Calculated properties

Formula, Space group, experiment, Theory, Shear modulus of elasticity [GPa], E [GPa], Negative ratio of transverse to axial strain, ρ [g/cm3], K [GPa], Universal anisotropy index A^U
AuRh5La8, I-4, -, r2SCAN, 15.5, 42.9, 0.38, 8.13, 59.3, 0.81
YTa2B6, P6/mmm, -, r2SCAN, 211, 499, 0.18, 9.63, 259, 0.27
dhcp praseodymium, -, "shear modulus 14.8 GPa (α, 298 K), Young's modulus 37.3 GPa (4-layer polytype, CRC handbook value), Poisson's ratio 0.281 (polycrystal, 295 K), density 6.77 g/cm³ (ABAC hexagonal, 298 K), bulk modulus 28.7 GPa (298 K)", r2SCAN, 16.0, 41.0, 0.28, 6.38, 31.5, 0.14
BiLa4As3, Pmmm, -, r2SCAN+rVV10, 40.3, 100, 0.25, 6.59, 65.9, 0.96
La2Br5, P21/m, -, r2SCAN+rVV10, 15.6, 39.7, 0.27, 5.02, 28.3, 0.50
Sr2VO4, Pna21, "Sr2VO4 (I4/mmm): bulk modulus 135 GPa (powder, Vinet fit)", r2SCAN+U, 40.4, 103, 0.28, 4.67, 75.0, 0.25
Ir4RhY2B4, Fmmm, -, r2SCAN, 117, 298, 0.27, 12, 219, 0.27
Pd6SnSbTe, I4mm, -, r2SCAN, 37.9, 102, 0.35, 9.89, 113, 0.23
RuCaB, P4/nmm, -, r2SCAN+rVV10, 29.2, 71.8, 0.23, 4.00, 35.7, 5.0
MgY2, P4/mmm, -, r2SCAN, 22.0, 56.1, 0.28, 3.76, 41.8, 4.1
PdAgBaF6, P1, -, r2SCAN, 20.1, 54.1, 0.35, 6.03, 58.6, 0.11
MgBaAsH, P3m1, -, r2SCAN, 28.7, 69.9, 0.22, 4.38, 37.4, 0.99
Ca7Sb3O2, I4/mmm, -, r2SCAN, 32.2, 80.6, 0.25, 3.88, 52.8, 0.63
ScPtAs, F-43m, -, r2SCAN, 50.6, 134, 0.33, 9.08, 130, 0.41
La2Cu7Al12, P-3, -, r2SCAN, 39.5, 104, 0.32, 4.98, 97.4, 1.3
Zn2AuMgLa, Imm2, -, r2SCAN, 21.2, 57.8, 0.36, 7.64, 70.4, 2.0